First-principles data

Within HSE06, Bi2OS2 (P2_1/c) is found to have a ΔE_f of -0.57 eV/atom.
Within HSE06+D3, C2N2Te2 (P2_12_12_1) (2 GPa) (remark: doubtful: two programs disagree under rev-vdW-DF2) is found to have a harmonic mean of the directional hole effective masses of 2.170 m0.
Within HSE06, cesium tribromide (R-3m) is found to have a V/N of 60.0 Å^3/atom.
Ti2WAl3 (Cmmm) was studied in PBEsol, where its V/N equals 15.4 Å^3/atom.
C2I4O2Pt2 (C2/c) (4 GPa) was studied in HSE06+D3(BJ), where its theoretical bandgap energy equals 2.17 eV.
Within AM05+SOC, TiRuFeAl (F-43m) is found to have a near-Fermi-level density of states (DOS, window half-width ≈ 0.2 eV) of 0.918 states/eV per atom, a max. atomic spin moment m_s of 0.813 μB and a magnitude of the largest atomic orbital magnetic moment of 0.052 μB.
Co5In2Ni (R3m) was studied in r2SCAN, where its net magnetization equals 1.22 μB/atom.
M'-type yttrium tantalate was studied in HSE06, where its V/N equals 12.3 Å^3/atom. Experimentally, YTaO4 (P2/c) has a volume of 12.25 Å³/atom (diffraction).